Formula  Space group  Case  Method  Remark  Result  observed
Ba3MoO6  #148  -  LDA  -  calculated band gap 2.5 eV  -
AgZn3  #139  using the PdZn3 cell parameters  HSE03+SOC  -  calculated band gap 0.0 eV  unstrained Ag0.25Zn0.75 (alloy, P63/mmc): band gap 0 eV (a metal, no gap)
Au2MgSiSe2Te2  #5  -  GGA-PBEsol  -  static dielectric constant 14  -
Zr3NbAl2C2  P3m1  -  HSE06  -  calculated band gap 0.0 eV  -
Ta3In  #194  -  r²SCAN  -  density 14.50 g/cm³; mean distance to the nearest neighbour 2.885 Å; lattice constant a 5.995 Å; lattice constant c 4.839 Å; mean distance from the Ta site to its 12 nearest neighbours 2.978 Å  -
ZnRh2NiC  #123  -  HSE06  -  formation energy -0.2 eV per atom  -
RuWO5  #38  -  HISS  -  calculated band gap 0.0 eV  -
Mn2RhB2  Cmmm  +3% shear strain between [010] and [001]  HSE12s  -  calculated band gap 0.0 eV  -
Se  Cmcm  -  HSE06+D3  -  calculated smallest direct gap 1.637 eV  Se (P3221): smallest direct gap 1.95 eV (at an unstated temperature)
HgBe2SSe2  #156  -  PET-MAD-S 1.6 (machine-learned potential)  without LO-TO splitting  highest zone-center phonon 608 cm⁻¹  -
TaAlCu4  #216  -  SevenNet-l3i5 (machine-learned potential)  -  bulk modulus 147 GPa  -
RbK2OCl  #127  -  PBEsol+D3(BJ)  -  volume 26 Å³ per atom  -